Computed values

Within RPBE, hexagonal tungsten carbide is found to have an atomic volume of 10.6 Å³ per atom. When it is measured, the volume is 10.32 Å³/atom (diffraction). Within HSE, tetragonal neodymium vanadate is found to have an atomic volume of 14.5 Å³ per atom. Measurements on NdVO4 (I41/amd) find a volume of 14.39 Å³/atom (diffraction). mercury indium sulfide thiospinel was studied in rev-vdW-DF2, where its atomic volume equals 23.6 Å³ per atom. Experimentally, it has a volume of 22.57 Å³/atom (diffraction). In3Pd2 (P-3m1) was studied in optB88-vdW, where its atomic volume equals 20.6 Å³ per atom. Cs4GeP4Se12 (Pca21) was studied in optB86b-vdW, where its atomic volume equals 31.4 Å³ per atom. Measurements on Cs4GeP4Se12 (Pca21) find a volume of 32.01 Å³/atom (293 K, diffraction). Within revPBE, Pd2Si (P-62m) is found to have an atomic volume of 14.6 Å³ per atom. As measured, Pd2Si (P-62m) has a volume of 13.94 Å³/atom (diffraction). Cs2In2Te6O16 (P-1) was studied in LAK, where its atomic volume equals 18.7 Å³ per atom. In the lab, it shows a volume of 17.95 Å³/atom (298 K, diffraction). Within rVV10, scheelite-type SrMoO4 (I41/a) is found to have an atomic volume of 14.9 Å³ per atom. In experiments on SrMoO4 (I41/a), the volume is 14.64 Å³/atom (298 K, diffraction). Within r²SCAN+D4, InBiBa2Se5 (Cmc21) is found to have an atomic volume of 30.6 Å³ per atom. When InBiBa2Se5 (Cmc21) is measured, the volume is 30.29 Å³/atom (293 K, diffraction). sodium metaborate (NaBO2) (R-3c) was studied in revPBE, where its atomic volume equals 12.1 Å³ per atom. Measurements on it find a volume of 11.08 Å³/atom (diffraction). Within HSE, spinel cadmium indate (Fd-3m) is found to have an atomic volume of 13.9 Å³ per atom. Experimentally, it has a volume of 13.75 Å³/atom (diffraction). Within B3LYP, In2BP3O12 (P63/m) is found to have an atomic volume of 13.1 Å³ per atom. In experiments on In2BP3O12 (P63/m), the volume is 12.42 Å³/atom (293 K, diffraction). triclinic ruthenium tetraphosphide was studied in BLYP, where its atomic volume equals 16.7 Å³ per atom. Measurements on RuP4 (P-1) find a volume of 15.44 Å³/atom (diffraction). Mo3Zn2O8 (P63mc) was studied in revPBE, where its atomic volume equals 11.5 Å³ per atom. In experiments on it, the volume is 10.94 Å³/atom (diffraction). SnP2S6 (R3) was studied in optB86b-vdW, where its atomic volume equals 22.6 Å³ per atom. Sn3Ce (Pm-3m) was studied in r²SCAN, at 300 K with vibrations, where its atomic volume equals 27.0 Å³ per atom. Measurements on it find a volume of 26.14 Å³/atom (diffraction).